DFT results

| Compound | Space group | Case | Method | Remark | Result | lab value |
|---|---|---|---|---|---|---|
| thallium tin triiodide | Pnma, orthorhombic | In(Sn) | r²SCAN+rVV10, against HSE06's band edges | - | donor ionisation energy (EC − ED) 1.37 eV; defect acceptor level above the valence band edge 0.99 eV; ionization energy of the deepest defect level, measured from the nearer band edge 0.99 eV | - |
| BiRh2RbSb | I4mm, tetragonal | - | PBE | - | formation enthalpy -0.3 eV atom⁻¹ | - |
| Si with 5% Ge, doped with 10^20.35 cm⁻³ B, grown at 900 °C with 10^−1 bar of hydrogen, annealed at 300 °C | - | - | HSE (25% exact exchange in Si, 33% in Ge) defect energies in mass action | - | log10 p (cm^-3) 20.33; supersaturation expressed as a chemical potential difference 0.636 eV | - |
| CoSi2 on Si, type B, doped to 3 × 10²⁰ cm⁻³ | - | - | PBE | - | work of separation W_sep 2.79 J/m^2 | - |
| Pt5NiHf2 | P-62m, hexagonal | (21-30) facet, NSP calculation | r2SCAN | - | surface energy per unit area 2.2 J/m^2 | - |
| GaNiAcGe2 | I4mm, tetragonal | (100) facet | RPBE | - | RPBE activation energy for H2 dissociation from the gas phase 0.27 eV; RPBE transition-state energy for H2 dissociation 0.13 eV | - |
| Ga7Fe13Mn5Ge3 | Pmm2, orthorhombic | - | r2SCAN | - | highest magnetic moment on any atom 3.21 Bohr magnetons; μ0M 1.56 T; absolute value of the spin polarization at EF 10 %; energy change from FM to the most stable non-FM ordering 27 meV per magnetic atom | - |
| sodium tetrafluoroantimonate(III) | P21/c, monoclinic | - | r²SCAN+rVV10 | - | formation enthalpy -2.7 eV atom⁻¹ | - |
| Cd4CsP3 | P4/mmm, tetragonal | - | r²SCAN+rVV10 | - | formation enthalpy -0.3 eV atom⁻¹ | - |
| InZn2AgS4 | I-4, tetragonal | - | HSE06 | - | calculated energy band gap 2.1 eV | Ag0.5In0.5ZnS2 (alloy): optical gap = 1.95 eV (solid solution of ZnS and AgInS2) |
| SiO2: α-quartz with 1 C and 3 N added, and 2 O removed, structure 595f9f | - | - | Our DFT code (PBEsol) | - | energy relative to the initial configuration -4.25 eV | - |
| 4H polytype of SiC containing 10^19.05 Al dopant atoms/cm³ after 1600 °C growth in a 10^−4 bar hydrogen ambient with anion share 1 followed by annealing at 1250 °C | - | - | VASP (PBEsol with hybrid band edges) | hydrogen from H2 or its compound with the anion, whichever gives it the lower chemical potential | log10 p (cm^-3) 16.68; log10 of the compensating charge density in cm⁻³ 15.57; base-10 logarithm of the equilibrium solubility in cm⁻³ 19.46; supersaturation expressed as a chemical potential difference -0.260 eV | - |
| NdNi2Sb2 | P4/nmm | (100) surface | RPBE | - | RPBE ΔE_ads(*C) 2.79 eV | - |
| CsCl-type AlIr | - | (211) facet | r²SCAN+rVV10 | - | surface energy per unit area 2.7 J/m^2 | - |
| YBi3As4O16 | P-4, tetragonal | - | r2SCAN | - | formation enthalpy -1.7 eV atom⁻¹ | - |
| F–Si–Si–Br dimers at −1.5% strain | - | - | PBE | - | energy cost of strain and steric crowding 0.19 eV per dimer; ionization energy 5.68 eV | - |
| GaSb grown in a hydrogen ambient (10^−1 bar, 600 °C, anion share 0.7) with Zn at a doping level of 10^20.05 cm⁻³ and given a post-growth anneal at 400 °C | - | - | VASP (PBEsol with hybrid band edges) | - | log10 p (cm^-3) 20.05; acceptor ionization energy 0.0107 eV; log10 of the compensating charge density in cm⁻³ 16.66; base-10 logarithm of the equilibrium solubility in cm⁻³ 20.30; supersaturation expressed as a chemical potential difference -0.142 eV | - |
| BiLuCl6 | R-3, rhombohedral | - | r²SCAN+rVV10 | - | cell volume per atom 27 Å^3/atom | - |
| ThRb2B6O12 | R-3, rhombohedral | (10-11) facet | r²SCAN+rVV10 | - | surface energy per unit area 0.4 J/m^2 | - |
| Ru3Ge5As2 | I-43m, cubic | - | r2SCAN | - | cell volume per atom 16 Å^3/atom | - |
| BaFeO4 | I41/amd | - | r²SCAN+U | - | cell volume per atom 17 Å^3/atom | BaFeO4 (Pnma): volume = 15.08 Å³/atom (diffraction) |
| CdTe:P,Cl ([P] = 10^18.3 cm⁻³, [Cl] = 10^17 cm⁻³) grown at 625 °C with anion share 0.8 | - | - | Our DFT code (r²SCAN) | - | log10 p (cm^-3) 18.12; acceptor ionization energy 0.0498 eV; supersaturation expressed as a chemical potential difference 0.155 eV | - |
| thallium(III) oxyfluoride | Pbcm, orthorhombic | - | r²SCAN+rVV10 | - | crystallographic density Dx 9.66 g/cm³; cohesive energy Ec 3.44 eV atom⁻¹; DOS at EF 0.02 per eV per atom | TlOF (cubic, I213): density = 9.9 g/cm³ |
| ReYB2 | Pnma, orthorhombic | (011) facet | r²SCAN+rVV10 | - | work function φ 2.4 eV | - |
| NaGe2N3 | Cc, monoclinic | H(i) | the study of a defect (r²SCAN, against HSE06's band edges) | - | defect formation energy (DFE) with EF at the center of the band gap, under defect-favoring growth conditions 0.37 eV | - |
| CsHf3ZrN5 | P63mc | - | r²SCAN+rVV10 | - | formation enthalpy -1.7 eV atom⁻¹ | - |
| Si: silicon with 2 C and 1 H added, and 2 Si removed, in charge state +1, structure 27f17c | - | - | Our DFT code (PBEsol) | - | energy relative to the initial configuration 0.11 eV | - |
| Ba3S2F2 | R-3m, rhombohedral | - | r²SCAN+rVV10 | - | calculated energy band gap 3.1 eV | - |
| strontium thioaluminate | P21/c, monoclinic | - | r²SCAN+U ΔSCF, scaled to measurement | - | estimated E_abs (Eu²⁺, lowest 4f→5d) 2.75 eV | - |
| YNi | Pm-3m | - | PBE | - | formation enthalpy -0.4 eV atom⁻¹ | - |
| RbBa3N3Te3 | P21/c, monoclinic | - | r2SCAN | - | calculated energy band gap 2.1 eV | - |
| Ta2Se2S | R3m, rhombohedral | - | r²SCAN+rVV10 | - | cell volume per atom 19 Å^3/atom | - |